Within SevenNet-l3i5 (machine-learned potential), the tantalum aluminum carbide Ta5Al2C3 (space group R-3m, No. 166) is found to have a cell volume per atom of 14 Å3/atom. Within AM05, SrHSeBr (space group P63mc) is found to have a cell volume per atom of 28 Å3/atom. the U-Ir compound UIr2 (space group Fd-3m, No. 227) was studied in SevenNet-l3i5 (machine-learned potential), where its cell volume per atom equals 18 Å3/atom. In the lab, it shows a volume of 17.64 Å³/atom (diffraction). Within SevenNet-l3i5 (machine-learned potential), the Mn-Ni-In compound MnNi6In (space group P4/mmm, No. 123) is found to have a cell volume per atom of 12 Å3/atom.